BaFe2(SeO3)4 (P2/c): theory against experiment

Volume
- expt.: 14.66 Å³/atom (diffraction)
- calculated, HSE06 hybrid DFT: 15 Å³/atom
- calculated, r2SCAN+U: 14.87 Å³/atom